First-principles data

Within PBEsol, Reuss's bound at 300 K, SmRhSi3 (No. 107) is found to have a Reuss bulk modulus at 300 K by PBEsol of 127 GPa.

C2H (No. 166) was studied in derived from a calculation of effective masses (r2SCAN on HSE06+D3's structure, without spin-orbit coupling), where its mean hole mass within the layers in r2SCAN equals 0.48 mₑ.

Within r2SCAN, Ca3Be3W2O12 (No. 230) is found to have a net magnetic moment of 0.00 μB/atom.

Cs2VOF5 (Cm) was studied in HSE06, where its calculated least direct gap equals 4.90 eV.

Within r2SCAN, LiZrSi (No. 129) is found to have a volume of 17.2 Å³/atom.

Al4CS4 (No. 82) was studied in r2SCAN, where its calculated least direct gap equals 3.33 eV.

LiNiZnGe (No. 216) was studied in r2SCAN, where its resistivity at 300 K of a square wire 8 nm wide in r2SCAN equals 19.8 μΩ cm.

SrPtAs2 (No. 63) was studied in r2SCAN+rVV10, where its net magnetic moment equals 0.00 μB/atom.

Within HSE06, KH2Cl3 (No. 59) is found to have a calculated band gap of 7.09 eV.

Within r2SCAN, HoH (P42/mmc) is found to have a formation energy of -0.58 eV/atom.

Within HSE06, Bi4O7 (No. 62) is found to have a calculated band gap of 1.62 eV. Experiment gives Bi4O7 (P-1) a band gap of 1.89 eV (optical gap quoted from earlier work).

Within r2SCAN, BaPd2As4 (No. 139) is found to have a volume of 23.7 Å³/atom.

ThIrSn (No. 189) was studied in r2SCAN, where its density equals 13.24 g/cm³, its cohesive energy equals 6.41 eV/atom and its states at Fermi level equals 0.217 per eV per atom.

PrH3 (No. 139) was studied in r2SCAN (remark: 4f levels left out), where its calculated band gap with spin-orbit coupling, negative for an overlap equals 0.28 eV.

antifluorite K2PtBr6 was studied in rev-vdW-DF2, where its volume equals 30.1 Å³/atom. When it is measured, the volume is 30.80 Å³/atom (diffraction).

HgBeGeSe4 (I-4) was studied in r2SCAN+rVV10, where its volume equals 23.8 Å³/atom.

Within r2SCAN, rocksaline MgMoN2 is found to have a calculated least direct gap of 1.79 eV.

Within HSE06, Mg5TaO3N3 (No. 157) is found to have a calculated least direct gap of 4.80 eV and a calculated band gap with spin-orbit coupling of 3.97 eV.

Within HSE06 with spin-orbit coupling, CuAl2Ge2As5 (No. 5) is found to have a calculated band gap of 1.15 eV.

Within r2SCAN, Ag2BrCl (P4/mmm) is found to have a calculated band gap of 1.18 eV.

Within HSE06, Mg2TaN3 (No. 12) is found to have a calculated band gap of 2.15 eV.

HgVO3 (No. 2) was studied in G0W0 from r2SCAN, where its least direct gap by G0W0 from r2SCAN equals 3.55 eV and its excess of the least direct gap over the band gap by G0W0 from r2SCAN equals 0.34 eV.

Within Boltzmann equation in r2SCAN, PtSO4 (C2/c) is found to have a share of the lattice thermal conductivity that is tunnelling between modes at 300 K by the Boltzmann equation in r2SCAN of 1 %, a mean lattice thermal conductivity in r2SCAN at 300 K of 13.6 W/(m K), a ratio of the best direction's lattice thermal conductivity to the worst's at 300 K by the Boltzmann equation in r2SCAN of 1.43, a lattice thermal conductivity in its worst direction at 300 K by the Boltzmann equation in r2SCAN of 11.41 W/(m K) and a mean width of the phonons, as a share of their frequency, at 300 K by the Boltzmann equation in r2SCAN of 1.6 %.

Li2MgF4 (No. 91) was studied in r2SCAN, where its formation energy equals -3.44 eV/atom.

PdAg3 (No. 221) was studied in isotropic Eliashberg theory in PBEsol, where its superconducting temperature by isotropic Eliashberg theory equals 0.0 K.

Within r2SCAN+rVV10, SCl2 (Aea2) is found to have a density of 2.01 g/cm³, an energy above competing phases of 95 meV/atom and a cohesive energy of 2.12 eV/atom.

Within PBE, ScReB2 (No. 62) is found to have a calculated band gap of 0.00 eV.

Within HSE06, PbFCl-type CaBrF (P4/nmm) is found to have a calculated band gap of 6.59 eV.

Zr2Te3Br (No. 156) was studied in rev-vdW-DF2, where its volume equals 29.0 Å³/atom.

CuGeSiP3 (No. 9) was studied in r2SCAN+rVV10, where its mean electron effective mass equals 0.23 m_e.

PbZrBr2 (P-3m1) was studied in r2SCAN+rVV10, where its net magnetic moment equals 0.00 μB/atom.

Ba2Ga2Se (No. 166) was studied in r2SCAN+rVV10, where its volume equals 31.3 Å³/atom.